Calculated properties

Crystal	Symmetry	System	experiment	Theory	Result
tetragonal Al₂FeMn	No. 139	double counting: fixed, bands: pbesol, kelvin: 600	-	PBEsol+DMFT at 600 K with a fixed double counting	magnetic-ion PDOS normalized to the total DOS at the poorer DMFT gap edge (0 when the gap is absent or determined by a wide band) 0.00 %
Cu3FeGa2Rh2O9	P-6m2	-	-	r2SCAN+U	shear modulus μ 52 GPa; E 143 GPa
orthorhombic BN	No. 55	-	BN (cubic, F-43m): density 3.48 g/cm³ (theoretical full density); BN (hexagonal (h-BN), P63/mmc): smallest direct gap 6.45 eV (film, doped, 300 K, photocurrent excitation spectroscopy)	HSE06+D3	calculated smallest direct gap 7.89 eV; ρ 3.51 g cm⁻³; signed distance to the hull of all other phases (positive above) 87 meV/atom
orthorhombic NbO₅P	No. 62	-	-	DD-RSH-CAM with spin-orbit coupling	calculated bandgap energy 5.43 eV
trigonal GaZn₂Sc	No. 143	non-spin-polarized	-	r2SCAN meta-GGA	ρ 6.02 g cm⁻³; E_coh 2.88 eV/atom; D(EF) 0.264 per eV per atom
orthorhombic SnAg₂Te₃	No. 71	-	-	r2SCAN+rVV10	incompressibility 63 GPa
Ba2HfNbTe6	P-1	-	-	r2SCAN meta-GGA	calculated bandgap energy 0.49 eV
hexagonal InAuZn₂O₄	No. 187	(213̄0) face	-	r2SCAN meta-GGA	surface energy σ 1.09 J m-2